Sr3V2O8 (R-3m): calculated and measured properties

Lattice constant a
- calculated, PBE+U: 5.723 Å
- calculated, r2SCAN: 5.609 Å
- calculated, PBEsol: 5.582 Å
- calculated, HSE06: 5.643 Å
- experiment: 5.619 Å (powder, 295 K, combined X-ray and neutron Rietveld refinement)
- experiment: 5.62 Å (powder, 295 K, X-ray diffraction)
- experiment: 5.622 Å (trigonal R-3m, 300 K, powder XRD)

Lattice constant c
- calculated, r2SCAN: 20.12 Å
- calculated, PBEsol: 20.05 Å
- calculated, PBE+U: 20.25 Å
- calculated, HSE06: 20.06 Å
- experiment: 20.105 Å (powder, 295 K, combined X-ray and neutron Rietveld refinement)
- experiment: 20.115 Å (trigonal R-3m, 300 K, powder XRD)
- experiment: 20.1 Å (powder X-ray diffraction)
- experiment: 20.113 Å (powder, 295 K, X-ray diffraction)

Volume
- calculated, WC: 13.92 Å³/atom
- calculated, r2SCAN: 14.06 Å³/atom
- calculated, r²SCAN+rVV10: 13.85 Å³/atom
- calculated, r²SCAN+SOC: 14.06 Å³/atom
- calculated, PET-MAD-S 1.6 (machine-learned potential): 14.04 Å³/atom
- calculated, PBE0: 14.09 Å³/atom
- calculated, HSE06: 14.18 Å³/atom
- calculated, PBEsol: 13.81 Å³/atom
- calculated, r²SCANh: 13.97 Å³/atom
- calculated, r²SCAN+D3(BJ)-ATM: 13.91 Å³/atom
- calculated, revPBE0: 14.44 Å³/atom
- calculated, LDA: 13.34 Å³/atom
- calculated, MS-B86bl: 14.77 Å³/atom
- calculated, PBE: 14.5 Å³/atom
- experiment: 14.10 Å³/atom (diffraction)